Within r²SCANh, triclinic NaZn5V5O21S in P1 is found to have a computed least direct gap of 3.75 eV and an energy above competing phases of 32 meV/atom.
Within r²SCAN+rVV10, trigonal Ti5S6 in P-3m1 is found to have a volume of 16.1 Å³/atom.
Sc2NiAl8 in P4/mmm was studied in r²SCAN, from the Fermi surface, where its mean plasma frequency equals 4.83 eV.
LaAcN2 in R-3m was studied in r²SCAN+rVV10, where its bulk modulus equals 124 GPa.
Within DFT (LDA), Ta3In2C2 in P-3m1 (compare: mixture) is found to have a volume in LDA of 14.97 Å³ per atom and a formation energy in LDA of -0.475 eV per atom.
CsCl-type FeSi was studied in DFT-PBEsol, where its bulk modulus equals 262 GPa. Measurements on FeSi (Pm-3m) find a bulk modulus of 225 GPa (powder, experimental equation of state to 67 GPa).
Mg7Al22O40 in C2 was studied in DFT-HSE06, where its computed least direct gap equals 6.38 eV.
Within r²SCAN+rVV10, hexagonal NaCs2 in P6_3/mmc is found to have a largest atomic moment of 0.12 μB, a magnetisation of 0.00 T, a size of the spin polarisation at Fermi level of 38 % and a lead of parallel spins over the best other order of 54.2 meV per magnetic atom.
As on the Se site (AsSe) in monoclinic W2BiSe3SBr2Cl in C2 was studied in the study of a defect in HSE06 (with r²SCAN+rVV10's lattice and size correction), where its defect's acceptor level by HSE06, above the valence-band top equals 0.40 eV and its defect's deepest level by HSE06, from the nearer band edge equals 0.40 eV.
Within DFT-r2SCAN, cubic Zn7HgMg24O32 in Pm-3m is found to have a bulk modulus of 170 GPa.
trigonal TiO2 in P321 was studied in DFT-HSE06, where its computed band gap equals 4.01 eV. Experimentally, TiO2 (TiO2(B)) has a band gap of 3.0 eV (n-type).
The (110) facet of tetragonal GaY4Te3 in P4_122 was studied in DFT-r2SCAN, where its adsorption energy of whole NH3 in r2SCAN equals -1.10 eV.
The (001) facet of tetragonal PtIrRh in P4/nmm was studied in DFT-r2SCAN (remark: on (001), next to Pt), where its barrier to splitting adsorbed H2O in r2SCAN equals 1.00 eV, its barrier to splitting gaseous H2O in r2SCAN equals 0.67 eV, its energy of H2O's fragments side by side in r2SCAN equals -0.05 eV and its transition-state energy for splitting H2O in r2SCAN equals 0.67 eV.
rhombohedral UB6O12 in R-3 was studied in DFT-r2SCAN, where its density equals 3.75 g/cm³, its energy above competing phases equals 71 meV/atom and its cohesive energy equals 6.67 eV/atom.
Within DFT-r2SCAN, tetragonal MgFrSb in P4/nmm is found to have a volume of 38.0 Å³/atom.
Within DFT-r2SCAN, monoclinic Ti5Sc3BiO16 in C2/m is found to have a density of 4.35 g/cm³, an energy above competing phases of 44 meV/atom and a cohesive energy of 6.58 eV/atom.